Computed values

lanthanum lutetium oxide(010) surface (P21/m, no. 11), 7.5 Å slab by HSE06@PBE (remark: doubtful: the cells may differ in a second way, such as a distortion that only some of them made, so their differences needn't come from the stated change) -> calculated smallest direct gap 4.705 eV [lab value: bulk LaLuO3 (perovskite, Pnma): optical gap = 5.6 eV]
4H-silicon carbide(10-10) surface (P63mc, no. 186), H-terminated 10.7 Å slab by PBE0@PBE -> calculated smallest direct gap 4.218 eV [lab value: bulk SiC (3C, F-43m): smallest direct gap = 6.0 eV (298 K)]
PbSnS2 (P21/m, no. 11), two-dimensional crystal, 2 ML by DFT (PBE) -> calculated smallest direct gap 1.302 eV
Ge3Si(10-10) surface (P63mc, no. 186), H-terminated 3.4 Å slab by HSE06@PBE -> calculated smallest direct gap 2.416 eV
LaYO3 (P3m1) by PBE0@PBE -> calculated smallest direct gap 7.125 eV
rock-salt tin selenide(001) surface, 15.0 Å slab by BLYP -> calculated smallest direct gap 0.214 eV [lab value: bulk SnSe (orthorhombic (GeS-type, Pnma)): smallest direct gap = 1.07 eV (single crystal, 20 K, photoreflectance)]
Zn3SSeTe(11-20) surface (P3m1, no. 156), 4.0 Å slab by PBE+D3(BJ) -> calculated smallest direct gap 2.768 eV
pyrite-type zinc diselenide(110) surface, 9.0 Å slab by HSE06@PBE -> calculated smallest direct gap 1.794 eV
Ga3As2Sb(11-20) surface (P3m1, no. 156), 8.2 Å slab by DFT (PBE) -> calculated smallest direct gap 1.056 eV
GeSnO4(010) surface (Cmmm, no. 65), 13.3 Å slab by HSE06@PBE -> calculated smallest direct gap 2.714 eV
Ge5Si(010) surface (Imm2, no. 44), H-terminated 18.0 Å slab by HSE06@PBE -> calculated smallest direct gap 1.397 eV
Sn2STe(010) surface (Cm, no. 8), 4.3 Å slab by DFT (PBEsol) -> calculated smallest direct gap 1.341 eV
B2NP(11-20) surface (R3m, no. 160), 7.3 Å slab by hybrid DFT (HSE06) -> calculated smallest direct gap 1.815 eV
In5GaTe2Se4 (Cm) by HSE06@PBE -> calculated smallest direct gap 0.552 eV
Al2NP (P3m1, no. 156) by hybrid DFT (HSE06) -> calculated smallest direct gap 0.230 eV
W2MoS6 (Cm, no. 8), two-dimensional crystal, 2 ML by PBE+D3(BJ) -> calculated smallest direct gap 1.640 eV